Computed values

We ran HSE06 on a (010) slab of HfO₄Ti (Pc) (14.2 Å thick film) and found that its calculated energy gap is 4.33 eV. Measurements on HfO4Ti (orthorhombic, Pbcn) find an optical gap of 3.42 eV (film, annealed, indirect allowed transition, XPS Hf:Ti 0.38:0.62, optical absorption).
We ran HSE06@PBE on Al₄La₃O₁₂Y (Im3̄m) and found that its calculated energy gap is 4.99 eV.
When a sheet of AlB3N4 is calculated with LAK, the calculated energy gap is 4.42 eV.
When Bi₂Cl₈Hg₃S₂ (C2/m) is calculated with r2SCAN0+D4, the calculated energy gap is 5.01 eV. When Bi2Cl8Hg3S2 (C2/m) is measured, the band gap is 3.26 eV (optical measurement).
When a nanosheet of alpha-SeSn (N = 3 layers) is calculated with HSE06@PBE, the calculated energy gap is 1.22 eV. When SeSn (alpha phase monolayer, staggered black-phosphorus type, Pnma) is measured, the band gap is 2.12 eV (monolayer, film, 4.2 K, scanning tunneling spectroscopy).
When a (112̄0) slab of SeSn₂Te (R3̄m) (4.3 Å thick film) is calculated with HSE06, the calculated energy gap is 1.51 eV.
When a thin film exposing the (001) face of ClNa (roughly 14 angstroms thick) is calculated with PBE, the calculated energy gap is 5.09 eV.
We ran HSE06@PBE on a (100) slab of AlF₄K (I4̄m2) (14.6 Å thick film) and found that its calculated energy gap is 8.32 eV.
We ran PBE+D3(BJ) on SnGeS2Se2 (P2/m) (remark: doubtful: the gap is so narrow that the bands may be crossed or inverted) and found that its calculated energy gap is 0.08 eV.
When a (112̄0) slab of AlGaN₂ (P3m1) (7.9 Å thick film) is calculated with PBE0@PBE, the calculated energy gap is 4.14 eV.
When AsGaInP (R3m) is calculated with HSE06@PBE, the calculated energy gap is 0.74 eV.
We ran HSE06 on a (001) slab of scheelite-type O₄RbTc (13.1 Å thick film) and found that its calculated energy gap is 4.90 eV.
We ran HSE06@PBE on HfO₁₀SnW₂ (Cm) and found that its calculated energy gap is 2.33 eV.
When a (0001) slab of phenacite-type Ge₃N₄ (4.6 Å thick film) is calculated with PBE0@PBE, the calculated energy gap is 2.18 eV.
When the (10-10) surface of wurtzite CuCl (P63mc) (13.2 Å film) is calculated with BLYP, the calculated energy gap is 1.16 eV. Experimentally, bulk CuCl (F-43m) has a band gap of 3.39 eV (low temperature, exciton energy plus binding energy, exciton spectroscopy).
We ran PBE+D3(BJ) on GaS (R3̄m) and found that its calculated energy gap is 1.52 eV. Experiment gives GaS (3-layer polytype, R-3m) a band gap of 2.55 eV (film, room-temperature photoluminescence).
We ran PBEsol on the (010) surface of In2AlSb2As (Imm2) (19.9 Å film) and found that its calculated energy gap is 0.35 eV.
We ran PBE on a (112̄0) slab of BInP₂ (P3m1) (3.7 Å thick film) and found that its calculated energy gap is 0.90 eV.
We ran LDA on a (001) slab of EuO (Fm3̄m) (5.1 Å thick film) and found that its calculated energy gap is 0.00 eV. When bulk EuO (Fm-3m) is measured, the band gap is 1.12 eV (between 4f and 5d states).
When a (101̄0) slab of Co₂Rh (P3̄m1) (9.0 Å thick film) is calculated with PBE, the calculated energy gap is 0.00 eV.
When AlAs₄BIn₂ (Pmm2) is calculated with HSE06, the calculated energy gap is 0.89 eV.
When fcc Ti is calculated with LDA, the calculated energy gap is 0.00 eV. Experimentally, Ti (hexagonal) has a band gap of 0 eV (a metal, no gap).
When AsCa₃N (Pnma) is calculated with PBEsol, the calculated energy gap is 0.83 eV.
When a nanosheet of HfS₂SeTaTe is calculated with PBE, the calculated energy gap is 0.00 eV.
When a (010) slab of GeSiTaTi (Cm) (5.3 Å thick film) is calculated with PBE, the calculated energy gap is 0.00 eV.
When a thin film exposing the (110) face of AlAs (thickness of about 8 Å, with substitution of the outermost As by P) is calculated with r²SCAN, the calculated energy gap is 1.53 eV.
We ran HSE06 on La₂LuO₆Sc (Pm) and found that its calculated energy gap is 5.25 eV.
When a (001) slab of rock-salt SnTe (Fm3̄m) (15.7 Å thick film) is calculated with LDA, the calculated energy gap is 0.19 eV. As measured, bulk SnTe (NaCl type, Fm-3m) has a band gap of 0.18 eV (at L).
We ran PBE+D3(BJ) on a (010) slab of Na₆Sn₂Zn (C2/m) (8.2 Å thick film) and found that its calculated energy gap is 0.00 eV.
We ran HSE06@PBE on GeLi₄O₆Si (Cm) and found that its calculated energy gap is 6.09 eV.
When Cu₂InLaO₄ (C2/m) is calculated with HSE06, the calculated energy gap is 2.34 eV.
We ran GW (G0W0@PBE) on MoS₄Se₃TeW₃ (Pm) and found that its calculated energy gap is 1.09 eV.